DFT results

Task: estimate the r2SCAN+rVV10, at 300 K with vibrations result for Bi2Sn4Se7 (C2/m, monoclinic).
Answer: r2SCAN volume at room temperature including vibrational effects 28.99 Å^3/atom

Task: estimate the r2SCAN, at 300 K with vibrations result for Ca4Ta2O9 (P-3c1, trigonal).
Answer: r2SCAN volume at room temperature including vibrational effects 13.60 Å^3/atom

Task: estimate the r2SCAN, at 300 K with vibrations result for Zr4SnSi3 (P2_1/m, monoclinic).
Answer: r2SCAN volume at room temperature including vibrational effects 19.20 Å^3/atom

Q: What does r2SCAN, at 300 K with vibrations give for Ti4AlC2 (Cmcm, orthorhombic)?
A: The r2SCAN volume at room temperature including vibrational effects is 13.33 Å^3/atom.

Task: estimate the r2SCAN, at 300 K with vibrations result for CaRh6B4 (P6/mmm, hexagonal).
Answer: r2SCAN volume at room temperature including vibrational effects 13.93 Å^3/atom

Q: What does r2SCAN, at 300 K with vibrations give for YNi2Ga5 (Immm, orthorhombic)?
A: The r2SCAN volume at room temperature including vibrational effects is 16.19 Å^3/atom.

Task: estimate the r2SCAN, at 300 K with vibrations result for LaMg2P2 (P-3m1, trigonal).
Answer: r2SCAN volume at room temperature including vibrational effects 22.61 Å^3/atom

Task: estimate the r2SCAN+rVV10, at 300 K with vibrations result for Nb3Te2 (I4/mmm, tetragonal).
Answer: r2SCAN volume at room temperature including vibrational effects 22.76 Å^3/atom

Q: What does r2SCAN, at 300 K with vibrations give for LiEuSn (P-6m2, hexagonal)?
A: The r2SCAN volume at room temperature including vibrational effects is 26.97 Å^3/atom.

Task: estimate the r2SCAN, at 300 K with vibrations result for DyTaN2 (Pnma, orthorhombic).
Answer: r2SCAN volume at room temperature including vibrational effects 12.59 Å^3/atom

Task: estimate the r2SCAN, at 300 K with vibrations result for YRuO4 (P21/c).
Answer: r2SCAN volume at room temperature including vibrational effects 12.07 Å^3/atom

Task: estimate the r2SCAN, at 300 K with vibrations result for KTa3O8 (P2_1/c, monoclinic).
Answer: r2SCAN volume at room temperature including vibrational effects 13.15 Å^3/atom

Q: What does r2SCAN, at 300 K with vibrations give for Al2SbP (I-42d, tetragonal)?
A: The r2SCAN volume at room temperature including vibrational effects is 24.71 Å^3/atom.

Task: estimate the r2SCAN, at 300 K with vibrations result for Sc3Te4 (I4/mmm, tetragonal).
Answer: r2SCAN volume at room temperature including vibrational effects 28.73 Å^3/atom

Task: estimate the r2SCAN, at 300 K with vibrations result for MnCoGa (I4mm, tetragonal).
Answer: r2SCAN volume at room temperature including vibrational effects 12.96 Å^3/atom

Q: What does r2SCAN, at 300 K with vibrations give for Y2ZrN3 (I4/mmm)?
A: The r2SCAN volume at room temperature including vibrational effects is 13.79 Å^3/atom.

Q: What does r2SCAN, at 300 K with vibrations give for YNiGe (Pnma, orthorhombic)?
A: The r2SCAN volume at room temperature including vibrational effects is 17.85 Å^3/atom.

Task: estimate the r2SCAN, at 300 K with vibrations result for YCoNi (Imma, orthorhombic).
Answer: r2SCAN volume at room temperature including vibrational effects 15.53 Å^3/atom

Task: estimate the r2SCAN, at 300 K with vibrations result for 211 MAX phase vanadium aluminum carbide.
Answer: r2SCAN volume at room temperature including vibrational effects 11.94 Å^3/atom

Task: estimate the r2SCAN, at 300 K with vibrations result for chalcopyrite zinc tin phosphide.
Answer: r2SCAN volume at room temperature including vibrational effects 22.77 Å^3/atom

Task: estimate the r2SCAN, at 300 K with vibrations result for Gd3Pd4 (R-3, rhombohedral).
Answer: r2SCAN volume at room temperature including vibrational effects 21.30 Å^3/atom

Q: What does r2SCAN, at 300 K with vibrations give for Ca2HfO4 (Pbca, orthorhombic)?
A: The r2SCAN volume at room temperature including vibrational effects is 13.89 Å^3/atom.

Q: What does r2SCAN+rVV10, at 300 K with vibrations give for BaMg2Bi2 (P-3m1)?
A: The r2SCAN volume at room temperature including vibrational effects is 34.25 Å^3/atom.
Experiment gives it a volume of 33.63 Å³/atom (diffraction).

Task: estimate the r2SCAN, at 300 K with vibrations result for Nb3Al2N (P4_132, cubic).
Answer: r2SCAN volume at room temperature including vibrational effects 14.63 Å^3/atom